Computed values

1. Cd2PbBr6, sheet: PBEsol ionization potential 6.85 eV
2. AgAl (P2/m), Pd substituting for Ag (next to 10 Ag and 2 Al), 1 in 16: PBEsol (remark: doubtful: it includes the strain energy of another functional's geometry) substitution energy -0.69 eV
3. rock-salt NaH: PBEsol volume 13.6 Å³ per atom [experiment: volume 14.53 Å³/atom (diffraction)]
4. TaMoSe4 (P-3m1), Bi substituting for Se (site 1 of 4), 12.5% Bi: r2SCAN (remark: doubtful: the average over energy may be far from the value at the Fermi level itself, and can even change the other way) density of states within about 0.4 eV of the Fermi level 0.273 states/eV per atom
5. wurtzite GaP (P63mc): PBEsol bulk modulus 85 GPa [experiment: GaP (zincblende, F-43m): bulk modulus 88.7 GPa]
6. Al4 Ga1 Sb5 (No. 44), (100) surface, film thickness 8.7 Å: PBE (remark: doubtful: it includes the strain energy of another functional's geometry) surface energy 0.53 J/m²
7. C3 Ta2 V1 (No. 139): PBEsol volume 10.4 Å³ per atom
8. Al1 Ga5 In2 N8 (No. 6), neutral N vacancy (V(N)) (site 8 of 8), 32-atom supercell, referenced to the pure elements: PBE defect formation energy 3.44 eV
9. PbAl2S4 (Cccm), Ga substituting for Al, 1 in 8: HSE06 computed widest gap near the Fermi level 3.496 eV, computed gap between filled and empty levels 3.496 eV
10. Cu1 Ni2 Sn1 (No. 40), (100) surface, film thickness 8.6 Å: MACE-MPA-0 (machine-learned potential) surface energy 1.19 J/m²
11. Al3 As4 Ga2 In1 P2 (No. 1): r2SCAN (remark: doubtful: it includes the strain energy of another functional's geometry) energy of formation -0.55 eV per atom
12. C2 Ge1 Si3 (No. 44): PET-OMAD-S (machine-learned potential) shear modulus (Hill average) 106.7 GPa, Young's modulus (Hill average) 259.4 GPa
13. C1 Si1 (No. 187), nanosheet, thickness of 3 layers: r2SCAN+rVV10 cleavage energy 0.46 J/m²
14. Ag1 Al1 S1 Se1 (No. 160), As substituting for Se (As(Se)), 1 in every 7, with +3% equibiaxial strain parallel to (0001) in the ordered crystal's frame: PBE substitution energy 0.75 eV
15. TiO2-II (No. 60), (010) surface, film thickness 8.2 Å: PBE (remark: doubtful: it includes the strain energy of another functional's geometry) surface energy 0.79 J/m² [experiment: TiO2 (rutile, P42/mnm): mean surface energy 2.2 J/m² (anhydrous surface)]
16. CdI2-type HfS2, nanosheet, number of layers: 1: PBEsol mean electron mass 0.41 electron masses
17. Ce2 O6 Zr1 (No. 164), (10-10) surface, film thickness 6.6 Å: PBE ionization potential 5.67 eV
18. AgTaO3 (R-3c), (11-20) surface, 5.5 Å film: PBEsol mean distance to the nearest neighbour 1.951 Å, distance between the film's outermost nuclei 4.823 Å, shortest distance between two atoms 1.832 Å
19. Pd2 Si1 (No. 62), neutral Pd-on-Si antisite (Pd(Si)), 24-atom simulation cell: r2SCAN density of states within about 0.4 eV of the Fermi level 0.282 states/eV per atom
20. Zr3CN2 (P-3m1), (10-10) surface, 11.3 Å film: LDA density of states within about 0.2 eV of the Fermi level 0.330 states/eV per atom
21. S1 Se3 Sn2 (No. 10), Br substituting for S (Br(S)), substitution level 1/4: r2SCAN+D3(BJ) substitution energy -0.20 eV
22. Hf1 Pt1 Se3 Te1 (No. 6), nanosheet, thickness of 2 layers: r2SCAN+rVV10 (remark: doubtful) electron affinity 4.68 eV
23. Ca3 La1 Si8 (No. 115), neutral Si vacancy (V(Si)) (site 1 of 4), 24-atom simulation cell: r2SCAN density of states within about 0.4 eV of the Fermi level 0.283 states/eV per atom
24. Al1 Ga1 N2 (No. 26): PBEsol volume 10.9 Å³ per atom
25. Cd2 Mg1 Se3 (No. 119): HSE06@PBE computed smallest direct gap 2.023 eV
26. InTaO2S2 (Cmmm): PBE lattice constant a 6.752 Å, lattice constant b 8.894 Å, lattice constant c 3.403 Å, density 6.369 g/cm³, mean distance to the nearest neighbour 2.176 Å, shortest distance between two atoms 1.996 Å
27. Cd1 Mg2 O4 Zn1 (No. 99), Cu substituting for Zn (Cu(Zn)), substitution level 1/4: PBE lattice constant a 3.107 Å, lattice constant c 9.266 Å, mean distance from the doped site to its 5 nearest neighbours 2.174 Å, change in volume per atom 1.343 %
28. W2MoSiGe5 (C2): LAK (remark: doubtful: it includes the strain energy of another functional's geometry) energy of formation 0.19 eV per atom
29. Ge1 Mg14 N12 Si1 (No. 23): PET-OMAD-S (machine-learned potential) shear modulus (Hill average) 78.64 GPa, Young's modulus (Hill average) 193.3 GPa, highest zone-centre vibration of the computed cell 820.0 cm⁻¹, energy of mixing from Mg7SiN6 and Mg7GeN6 in the Ibam structure 1.696 meV/atom
30. Co2 Mo1 Nb3 (No. 42): PET-OMat-S (machine-learned potential) energy of formation -0.11 eV per atom
31. As2 In5 P3 (No. 160), (11-20) surface, film thickness 4.2 Å: PBEsol+D3(BJ) (remark: doubtful: it includes the strain energy of another functional's geometry) surface energy 0.75 J/m²
32. Al1 As1 Ga2 N2 (No. 156), Si substituting for N (Si(N)) (next to 4 Ga), substitution level 1/8: rSCAN density of states within about 0.4 eV of the Fermi level 0.100 states/eV per atom